Formula & Symmetry & Case & Method & Remark & Highest-frequency Γ mode without LO–TO splitting [1/cm] & lab value \\
\hline
LiZrSe2 & P-3m1 & under uniaxial strain of +1.5% in the [0001] direction, other dimensions fixed & HSEsol & without LO-TO splitting & 321 & - \\
SiGe & P3m1 & P = 4.5 GPa & GFN1-xTB (tight binding) & without LO-TO splitting & 366 & Si0.5Ge0.5 (diamond-type random alloy, Fd-3m): highest zone-centre phonon 490 cm⁻¹ (film, 300 K, Raman scattering) \\
PtN2O2 & R-3m & at 3 GPa & r2SCAN+rVV10 & without LO-TO splitting & 2419 & - \\
Zr3SeS5 & R3 & -1% biaxial strain in the (0001) plane & r2SCAN+D3(BJ) & without LO-TO splitting & 332 & - \\